Simulation summary

BiBr₃ (bismuth bromide) (P3̄) was studied in PBE+D3(BJ), where its volume equals 37.6 A^3/atom. When BiBr3 (C2/m) is measured, the volume is 36.37 Å³/atom (diffraction).
SrZrPt4 (F-43m) (-0.75% biaxial strain in the (110) plane) was studied in PET-MAD-S 1.6 (machine-learned potential), where its volume equals 18.5 A^3/atom.
Bi₂Sc₄InGaN₈ (Cmmm) was studied in SevenNet-0 (machine-learned potential), where its volume equals 12.8 A^3/atom.
Within MACE-MPA-0 (machine-learned potential), AlSc₂Ga₃N₆ (aluminum scandium gallium nitride) (P3m1) (uniaxial strain ∥ [0001]: +2%) is found to have a volume of 10.2 A^3/atom.
Within RPBE, α-hafnium is found to have a volume of 23.0 A^3/atom. In the lab, Hf (P63/mmc) shows a volume of 22.35 Å³/atom (diffraction).
CaH12O6Br2 (P321) (+1% uniaxial strain along [0001]) was studied in MACE-MPA-0 (machine-learned potential), where its volume equals 11.4 A^3/atom. In the lab, unstrained CaH12O6Br2 (P321) shows a volume of 11.04 Å³/atom (diffraction).
La₂CoVO₆ (lanthanum cobalt vanadium oxide) (P4/mmm) was studied in PET-OMat-S (machine-learned potential), where its volume equals 12.0 A^3/atom.
dhcp palladium (P63/mmc starting geometry) was studied in GFN1-xTB (tight binding), where its volume equals 15.9 A^3/atom. In the lab, Pd (Fm-3m) shows a volume of 14.75 Å³/atom (diffraction).
CeNO₄ (Cmcm) (uniaxial strain ∥ [100]: +3%) was studied in MACE-MPA-0 (machine-learned potential), where its volume equals 17.5 A^3/atom.
rock-salt HfN (Fm-3m) was studied in r²SCAN, where its volume equals 11.5 A^3/atom. In the lab, it shows a volume of 11.53 Å³/atom (diffraction).
Ta₂O₅ (tantalum pentoxide) (Pmmn) was studied in CHGNet 0.3.0 (machine-learned potential), where its volume equals 14.2 A^3/atom. Measurements on Ta2O5 (Pmmm) find a volume of 12.73 Å³/atom (diffraction).
alpha-silicon nitride (biaxial ε∥ = -1.2%, (0001) plane) was studied in PBEsol, where its volume equals 10.3 A^3/atom. Measurements on unstrained Si3N4 (P31c) find a volume of 10.49 Å³/atom (diffraction).
LaPdGa₆ intermetallic (P4/mmm) (biaxial ε∥ = -2.4%, (110) plane) was studied in PET-OMAD-S (machine-learned potential), where its volume equals 18.4 A^3/atom.
Within r²SCAN, MgSnSTe (P4/mmm) (at 4 GPa) is found to have a volume of 24.2 A^3/atom.
Within PBEsol, ilmenite magnesium metastannate (uniaxial strain ∥ [0001]: +0.75%) is found to have a volume of 11.4 A^3/atom.
Within PBEsol, Y2GeSiO7 (C2/m) (-1% uniaxial strain along [100]) is found to have a volume of 13.5 A^3/atom.
Within vdW-DF-cx, AgZn intermetallic (R3̄m) is found to have a volume of 15.6 A^3/atom. When AgZn (Pm-3m) is measured, the volume is 15.72 Å³/atom (diffraction).
Within r2SCAN+rVV10, SrSnSe₃ (strontium tin selenide) (P6₃mc) is found to have a volume of 29.1 A^3/atom.
ordered Mg₀.₅Zn₀.₅O (Cm) (biaxial ε∥ = +0.5%, (010) plane) was studied in rigid-ion Morse (force field), where its volume equals 11.9 A^3/atom.
In₂GaAl₃Sb₃As₃ (Cm) was studied in r²SCAN, where its volume equals 27.8 A^3/atom.
Within MACE-MPA-0 (machine-learned potential), Zr5CN4 (C2/m) (+3% biaxial strain in the (100) plane) is found to have a volume of 12.9 A^3/atom.
Within PBE+U, Sr₃LaCoO₆ (strontium lanthanum cobalt oxide) (R3̄c) is found to have a volume of 14.7 A^3/atom.
zinc-blende gallium arsenide (uniaxial strain ∥ [111]: -1%) was studied in bond-order (force field), where its volume equals 22.6 A^3/atom. In the lab, unstrained GaAs (F-43m) shows a volume of 22.59 Å³/atom (diffraction).
Hf₆CN₃ (Pm) (biaxial ε∥ = -1.5%, (100) plane) was studied in PBEsol, where its volume equals 13.4 A^3/atom.